DFT results

1. chalcopyrite-type Sb2SnZn: HSE06 calculated band gap 0.48 eV [measured: band gap 0.4 eV (chalcopyrite, 298 K)]
2. Al3Pt3Ti2 in R-3m, 2/2 superlattice: HSE06 calculated band gap 0.00 eV
3. Ga2LaPd2Sc in P-3m1: PBEsol+DMFT calculated band gap 0.00 eV
4. In3P2As in I-4m2: GW (G0W0@r²SCAN) calculated band gap 0.98 eV
5. LiPd2 in Fd-3m: rSCAN calculated band gap 0.00 eV
6. NbRu in P4/mmm: LDA calculated band gap 0.00 eV
7. GeScBiS2Te2 in Imm2, 1 + 1 superlattice: HSEsol calculated band gap 0.00 eV
8. NaLiTi2S4 in P21/m, 2 + 2 superlattice: HSE06 calculated band gap 0.00 eV
9. Cd3S2Se in Cc: HSE06 calculated band gap 1.88 eV
10. GaO4P in I-4: LDA+U calculated band gap 4.84 eV [measured: GaO4P (P3121): band gap 7.1 eV]
11. U2AsPS2 in P4/nmm, 1 + 1 superlattice: HSE06 calculated band gap 0.00 eV
12. B2 MnRh: HSE06 calculated band gap 0.00 eV